DFT results

compound  space group  system  method  theoretical energy gap [eV]  measured
Tl4CdHgSi2Te8  P-42m, no. 111  -  SCAN  0.79  -
Y7LuC3N  R3m, no. 160  under 3 GPa pressure  HSE06 hybrid DFT  0.00  -
Ti3VSi2N2  P-3m1, no. 164  -  HSE06 hybrid DFT  0.00  -
Sn2SSe  -  sheet, isotropic in-plane strain of +0.75%  WC  1.00  -
Hf2TaZrS8  P3m1, no. 156  -  rVV10  0.00  -
Ag8CuSn3  P3m1, no. 156  under 0.5 GPa pressure  r2SCAN+D3(BJ)  0.00  -
In7AlSb8  Pmm2, no. 25  uniaxially strained by -3% along [001]  GGA-PBEsol  0.00  -
C6H6N2O2Te  P-1, no. 2  -  M05-2X  5.62  -
CsAgCdTe2  I-4m2, no. 119  -  GW (G₀W₀@r2SCAN)  2.02  -
NbSn2S2Se4  P3m1, no. 156  (0001) biaxial strain, ε = -1.2%  MS2  0.00  -
PtAg3  Pm-3m  at 4 GPa  HSE06 hybrid DFT  0.00  -
cubic CaSiO3 perovskite  -  uniaxially strained by -1.5% along [001]  PBEsol+D3  3.91  -
Ti2MoRh  Fm-3m, no. 225  lattice fixed to that of Ti2MoCo  GGA-PBEsol  0.00  -
akimotoite (MgSiO3)  -  (11-20) biaxial strain, ε = +3%  AM05  5.57  unstrained MgSiO3 (enstatite, Pbca): band gap 8.8 eV (300 K, normal-incidence specular reflectance)
Ta5Mo3  P4/mmm  -  HISS  0.00  -
Cs2Rb2KCuBi2  R-3m, no. 166  -  r2SCAN meta-GGA  0.73  -
Hf6AlGaN2  Amm2, no. 38  -  BEEF-vdW  0.00  -
Cd3SiO  Imma, no. 74  lattice fixed to that of Ca3SiO  HSE06 hybrid DFT  0.00  -
Ge2S3H2  R-3, no. 148  under 3 GPa pressure  RS-DDH  3.45  -
Y3Sc2AlN6  Pmm2, no. 25  -  vdW-DF-cx  0.17  -
RbAlAsH  P6_3mc, no. 186  -  GGA-PBEsol  1.95  -
6R-TaSe2  -  (0001) biaxial strain, ε = +1%  HSEsol  0.00  unstrained TaSe2 (P63/mmc): band gap 0 eV (a metal, no gap)
KBiSn2O6  R3, no. 146  lattice fixed to that of KBiTi2O6  HSE06 hybrid DFT  4.07  -
massicot (PbO)  -  uniaxially strained by +1% along [010]  HSE06 hybrid DFT  2.97  unstrained PbO (massicot, Pbcm): band gap 2.8 eV
MnAs2O6  P-31m, no. 162  parallel spin alignment  MS1  1.04  -
gurimite (Ba3V2O8)  -  (0001) biaxial strain, ε = +1%  HSE06 hybrid DFT  5.44  unstrained Ba3V2O8 (R-3m): band gap 3.8 eV (powder, diffuse reflectance)
Pb2SnHgSe4  P2/m, no. 10  -  GGA-PBEsol  0.00  -
TiSe2  Pa-3, no. 205  -  PBEsol+DMFT  0.00  TiSe2 (P-3m1): band gap 0.07 eV
wurtzite LiCl  -  -  DFT-LDA  5.86  LiCl (rock salt, Fm-3m): band gap 9.4 eV (mostly low-temperature values)
MgHgZn2Se2S2  Cm, no. 8  -  HISS+SOC  2.32  -
TiBi  P213  on the lattice of ZrBi  HSE12  0.00  -
β-KrF2  -  under 2 GPa pressure  HSE06+D3  5.00  -